According to RPA@r2SCAN, C49 TiSi2 (space group Cmcm) has a formation energy per atom of -0.5 eV/atom. Measurements on TiSi2 (Fddd) find a formation enthalpy of -171 kJ/mol (solute-solvent drop calorimetry).
At the vdW-DF-cx level, Mn$_8$O (space group No. 225) (remark: doubtful) shows a DOS near E$_F$ (about ±0.2 eV) of 0.996 states/eV per atom, a spin polarization near the Fermi level of 37.29 % and a largest local spin magnetic moment μ$_{spin}$ of 2.020 μB.